Computed values

compound  symmetry  system  observed  method  remark  result
HP-SnPdLa  -  -  -  CHGNet 0.3.0 (machine-learned potential)  without LO-TO splitting  highest phonon wavenumber at q = 0 (without LO–TO splitting) 99 cm-1
Ga₃InTe₂S₂  P3m1  shear strain of +3.38% between the [1-100] and [11-20] directions  -  DFT-LDA  -  E(ε) − E(0) 2.287 meV atom⁻¹; τ 0.861 GPa
CuPd₂Zn  Fm-3m  (110) in-plane biaxial strain of +0.8%  -  HSE03  without LO-TO splitting  highest phonon wavenumber at q = 0 (without LO–TO splitting) 206 cm-1
Al₅InAs₃Sb₃  P3m1  -  -  TASK  -  directionally averaged hole effective mass (harmonic mean) 0.278 m_0
RhAgS₂  P-3m1  -  -  HSE06 hybrid DFT  -  calculated Eg 1.07 eV
TlCsO₂  R-3m  -  -  DFT (PBEsol)  -  elastic stiffness c33 135.4 GPa; elastic stiffness c44 24.49 GPa; Poisson's ratio (Voigt–Reuss–Hill average) 0.352; longitudinal wave speed cL in a polycrystal 3.649 km/s; polycrystalline transverse sound velocity 1.744 km/s; θD from the mean sound velocity 222.8 K
Zn₃Hg₂Cd₃S₈  P3m1  (0001) in-plane biaxial strain of -2%  -  DFT (PBEsol)  -  lowest zone-centre optic mode frequency (negative when imaginary) 17.05 cm-1
SnSi₁₃  R3m  -  -  DFT (PBEsol)  -  G_Hill 50.29 GPa; E_VRH 126.5 GPa; elastic stiffness c11 156.3 GPa; elastic stiffness c12 55.76 GPa; elastic stiffness c13 45.15 GPa; elastic stiffness c33 176.8 GPa
Heusler SnRu₂Hf  -  -  -  DFT (PBEsol)  -  average volume per atom 16.2 Å^3/atom
Al4AsSb3  R3m  -  -  DFT (PBEsol)  without LO-TO splitting  highest phonon wavenumber at q = 0 (without LO–TO splitting) 353 cm-1
PbCs₂Br₄  C2/m  (010) biaxial strain, ε∥ = +2%, ε⊥ = 0  -  r2SCAN meta-GGA  -  total (electronic + ionic) dielectric constant 14.4
Cd₂HgMg₂S₅  I-4m2  at 1.5 GPa  -  DFT (PBEsol)  without LO-TO splitting  highest phonon wavenumber at q = 0 (without LO–TO splitting) 368 cm-1
MgPtV₆  Pm-3  -  -  MS-PBEl  -  heat of formation -0.07 eV/atom
W2AlGaS8  Cm  +4.5% shear strain between [010] and [100]  -  r2SCAN meta-GGA  -  lowest zone-centre optic mode frequency (negative when imaginary) 81.48 cm-1
IrCoLuGe₂  I-4m2  (001) biaxial strain, ε∥ = +1.5%, ε⊥ = 0  -  HSE06 hybrid DFT  -  lowest zone-centre optic mode frequency (negative when imaginary) 89.94 cm-1
PbCoFeMo  F-43m  -  -  r2SCAN meta-GGA  -  N(E) within ~0.2 eV of EF 0.898 states/eV per atom; mean Fermi velocity ⟨vF⟩ 2.049 10⁵ m/s; spin polarisation in the vicinity of the Fermi level 62.00 %; maximum atom-resolved spin moment 1.758 μB
Zn₃HgSe₃Te  P3m1  -  -  HSE06 hybrid DFT  doubtful: it includes the strain energy of another functional's geometry  heat of formation -0.63 eV/atom
CaGe  Cmcm  -  -  r2SCAN meta-GGA  -  average volume per atom 24.6 Å^3/atom
Zn₂SiO₄  I-42d  at 6 GPa  Zn2SiO4 (I-42d) at ambient pressure: a = 7.007, c = 6.464 Å (diffraction structure refinement); Zn2SiO4 (willemite, R-3) at ambient pressure: density = 3.9 g/cm³  r2SCAN meta-GGA  -  cell parameter a 6.915 Å; cell length c 6.376 Å; ρ_calc 4.855 g/cc; average nearest-neighbor distance ⟨dNN⟩ 1.716 Å; distance from silicon to the closest atom in its first coordination shell 1.627 Å; maximum first-shell bond length around silicon 1.627 Å
rock-salt InP  Fm-3m  -2.25% uniaxial strain along [111]  unstrained InP (zincblende, F-43m): highest zone-centre phonon = 308.2 cm⁻¹ (4.2 K, quoted from earlier work)  DFT-LDA  without LO-TO splitting  highest phonon wavenumber at q = 0 (without LO–TO splitting) 183 cm-1
SrAg6F8  R-3  -  -  r2SCAN meta-GGA  doubtful: it relaxed to a cell whose proportions differ from the given one's by over 8%  total (electronic + ionic) dielectric constant 10.2
AlAgO₂  I-42d  -  AlAgO2 (3-layer polytype, R-3m): highest zone-centre phonon = 711 cm⁻¹ (powder, Raman)  PET-OMAD-S (machine-learned potential)  without LO-TO splitting  highest phonon wavenumber at q = 0 (without LO–TO splitting) 792 cm-1
La2AgSi  Pmmm  -  -  r²SCAN+SOC  -  N(E) within ~0.2 eV of EF 0.683 states/eV per atom; mean Fermi velocity ⟨vF⟩ 3.622 10⁵ m/s
RuW₂  P4/mmm  -  -  r2SCAN meta-GGA  -  bulk resistivity × MFP, c direction 8.563 10⁻¹⁶ Ω m²